Simulation summary

[GGA-PBEsol] ordered Mg0.5Zn0.5Se0.5Te0.5 (Cc, no. 9): density = 4.514 g/cm³, mean distance to the nearest neighbour = 2.532 Å, lattice constant a = 8.549 Å, lattice constant b = 8.545 Å, lattice constant c = 7.296 Å, β of the conventional cell = 125.1 °
[GGA-PBEsol] PuH3 (P63/mmc): density = 10.73 g/cm³, mean distance to the nearest neighbour = 2.069 Å, lattice constant a = 3.674 Å, lattice constant c = 6.542 Å, mean distance from the H site to its first shell of neighbours = 2.322 Å [expt.: density = 9.61 g/cm³ (PuH3 type, hexagonal, X-ray), a = 3.78 Å (quoted experiment)]
[r²SCAN] Nb16AgAu (C2/m): density = 9.201 g/cm³, mean distance to the nearest neighbour = 2.831 Å, lattice constant a = 10.31 Å, lattice constant b = 9.768 Å, lattice constant c = 6.794 Å, β of the conventional cell = 109.2 °
[GGA-PBEsol] La2Pd2Al (Fdd2, no. 43): density = 7.643 g/cm³, mean distance to the nearest neighbour = 2.768 Å, lattice constant a = 10.04 Å, lattice constant b = 15.73 Å, lattice constant c = 5.695 Å, mean distance from the La site to its 15 nearest neighbours = 3.404 Å
[GGA-PBEsol] MoIrCo6 (P4/mmm, no. 123): density = 11.93 g/cm³, mean distance to the nearest neighbour = 2.505 Å, lattice constant a = 3.550 Å, lattice constant c = 7.088 Å, mean distance from the Mo site to its 12 nearest neighbours = 2.506 Å
[GGA-PBEsol] ZrCoGa5 (P4/mmm, no. 123): density = 7.569 g/cm³, mean distance to the nearest neighbour = 2.538 Å, lattice constant a = 4.077 Å, lattice constant c = 6.582 Å, mean distance from the Zr site to its 12 nearest neighbours = 2.868 Å
[r²SCAN] TaFe2P2 (P-3m1, no. 164): density = 9.022 g/cm³, mean distance to the nearest neighbour = 2.226 Å, lattice constant a = 3.586 Å, lattice constant c = 5.862 Å, mean distance from the Fe site to its 4 nearest neighbours = 2.152 Å
[r²SCAN] ordered Mg0.5Zn0.5S0.75Te0.25 (R3m, no. 160): density = 3.582 g/cm³, mean distance to the nearest neighbour = 2.413 Å, lattice constant a = 4.020 Å, lattice constant c = 40.06 Å, mean distance from the Mg site to its 4 nearest neighbours = 2.570 Å
[GGA-PBEsol] LiPt3 (Pm-3m, no. 221): density = 17.55 g/cm³, mean distance to the nearest neighbour = 2.706 Å, lattice constant a = 3.827 Å, mean distance from the Li site to its 12 nearest neighbours = 2.706 Å
[r²SCAN] Ga7AlP4Bi4 (R3m): density = 5.935 g/cm³, mean distance to the nearest neighbour = 2.475 Å, lattice constant a = 4.167 Å, lattice constant c = 82.34 Å, mean distance from the Bi site to its 4 nearest neighbours = 2.666 Å
[r²SCAN] zirconium dialuminide (ZrAl2) (P6222, no. 180): density = 4.159 g/cm³, mean distance to the nearest neighbour = 2.851 Å, lattice constant a = 5.214 Å, lattice constant c = 7.385 Å, mean distance from the Al site to its 14 nearest neighbours = 3.149 Å [expt.: ZrAl2 (P63/mmc): density = 4.561 g/cm³ (X-ray density)]
[r²SCAN] Zr2AuIn3 (R-3m, no. 166): density = 9.452 g/cm³, mean distance to the nearest neighbour = 2.946 Å, lattice constant a = 5.724 Å, lattice constant c = 13.45 Å, mean distance from the In site to its 6 nearest neighbours = 2.836 Å
[GGA-PBEsol] Cu2Sn2Te3 (P21/c, no. 14): density = 7.266 g/cm³, mean distance to the nearest neighbour = 2.699 Å, lattice constant a = 6.565 Å, lattice constant b = 8.562 Å, lattice constant c = 7.140 Å, β of the conventional cell = 121.7 °
[r2SCAN+D3(BJ)] Sn2TiSe5S (Cm, no. 8): density = 5.335 g/cm³, mean distance to the nearest neighbour = 2.598 Å, lattice constant a = 14.01 Å, lattice constant b = 3.713 Å, lattice constant c = 8.809 Å, β of the conventional cell = 104.7 °
[r²SCAN] MgPt2 (Fd-3m, no. 227): density = 13.33 g/cm³, mean distance to the nearest neighbour = 2.785 Å, lattice constant a = 7.448 Å, mean distance from the Pt site to its 6 nearest neighbours = 2.633 Å
[HSE] Cs2InCrI6 (Fm-3m, no. 225) (remark: not the ground state): density = 4.489 g/cm³, mean distance to the nearest neighbour = 3.119 Å, lattice constant a = 12.09 Å, mean distance from the I site to its first shell of neighbours = 2.764 Å
[r²SCAN] Lu4NO3 (Pm-3m, no. 221): density = 12.32 g/cm³, mean distance to the nearest neighbour = 2.341 Å, lattice constant a = 4.682 Å, mean distance from the Lu site to its 6 nearest neighbours = 2.341 Å
[HSE] Si2CAs4 (Aea2): density = 3.641 g/cm³, mean distance to the nearest neighbour = 2.116 Å, lattice constant a = 6.596 Å, lattice constant b = 16.52 Å, lattice constant c = 6.160 Å, mean distance from the As site to its first shell of neighbours = 2.233 Å
[r²SCAN] Ca2RuTaO6 (C2/m, no. 12): density = 6.371 g/cm³, mean distance to the nearest neighbour = 2.058 Å, lattice constant a = 9.509 Å, lattice constant b = 5.547 Å, lattice constant c = 5.571 Å, β of the conventional cell = 125.6 °
[r²SCAN] TaVIr2 (I4/mmm, no. 139): density = 17.22 g/cm³, mean distance to the nearest neighbour = 2.736 Å
[r²SCAN] Cr (Im-3m), +0.5% biaxial strain in the (001) plane: density = 7.645 g/cm³, mean distance to the nearest neighbour = 2.448 Å, shortest distance from Cr to its first shell of neighbours = 2.448 Å, longest distance from Cr to its first shell of neighbours = 2.448 Å, strain normal to the (001) plane = -0.287 % [expt.: unstrained Cr (bcc, Im-3m): density = 7.1 g/cm³ (293 K)]
[GGA-PBEsol] YZr2Co3 (P4/mmm, no. 123): density = 7.596 g/cm³, mean distance to the nearest neighbour = 2.706 Å, lattice constant a = 3.177 Å, lattice constant c = 9.705 Å, mean distance from the Zr site to its 8 nearest neighbours = 2.691 Å
[r²SCAN] ordered In0.6Ga0.4Sb0.4As0.6 (Cm, no. 8): density = 5.533 g/cm³, mean distance to the nearest neighbour = 2.577 Å, lattice constant a = 14.27 Å, lattice constant b = 4.325 Å, lattice constant c = 10.61 Å, β of the conventional cell = 119.2 °
[GGA-PBEsol] InAlBi2 (Cm): density = 6.660 g/cm³, mean distance to the nearest neighbour = 2.788 Å
[HSE] AuBiTe (C2/c, no. 15): density = 10.01 g/cm³, mean distance to the nearest neighbour = 2.760 Å, lattice constant a = 12.16 Å, lattice constant b = 4.740 Å, lattice constant c = 12.76 Å, β of the conventional cell = 105.7 °
[GGA-PBEsol] PaRu2In (Fm-3m, no. 225), under biaxial strain of +1.6% in the (001) plane: density = 12.51 g/cm³, mean distance to the nearest neighbour = 2.870 Å, shortest distance from Pa to its first shell of neighbours = 2.870 Å, longest distance from Pa to its first shell of neighbours = 2.870 Å, strain normal to the (001) plane = -1.996 %
[r²SCAN] HfZr2CrC4 (P1, no. 1), Cm ordering: density = 8.002 g/cm³, mean distance to the nearest neighbour = 2.246 Å
[r²SCAN] Y2ZnIn (Amm2, no. 38): density = 5.785 g/cm³, mean distance to the nearest neighbour = 2.983 Å, lattice constant a = 4.526 Å, lattice constant b = 3.918 Å, lattice constant c = 11.59 Å, shortest distance from In to another atom = 2.853 Å
[r²SCAN] Nb2Ga3 (Cmcm, no. 63): density = 8.058 g/cm³, mean distance to the nearest neighbour = 2.513 Å, lattice constant a = 3.407 Å, lattice constant b = 24.27 Å, lattice constant c = 3.938 Å, mean distance from the Ga site to its first shell of neighbours = 2.373 Å
[r²SCAN] Pt8Cd (I4/mmm, no. 139): density = 19.70 g/cm³, mean distance to the nearest neighbour = 2.798 Å, lattice constant a = 8.437 Å, lattice constant c = 3.963 Å, mean distance from the Cd site to its 12 nearest neighbours = 2.816 Å
[r2SCAN+D3(BJ)] Ag2BiSbS2Cl4 (Amm2, no. 38): density = 5.325 g/cm³, mean distance to the nearest neighbour = 2.608 Å, lattice constant a = 8.663 Å, lattice constant b = 3.940 Å, lattice constant c = 13.75 Å, mean distance from the Ag site to its 4 nearest neighbours = 2.667 Å
[HSE] BaAl2SnO6 (R-3, no. 148): density = 4.767 g/cm³, mean distance to the nearest neighbour = 1.989 Å, lattice constant a = 5.095 Å, lattice constant c = 18.87 Å, mean distance from the Sn site to its 6 nearest neighbours = 2.059 Å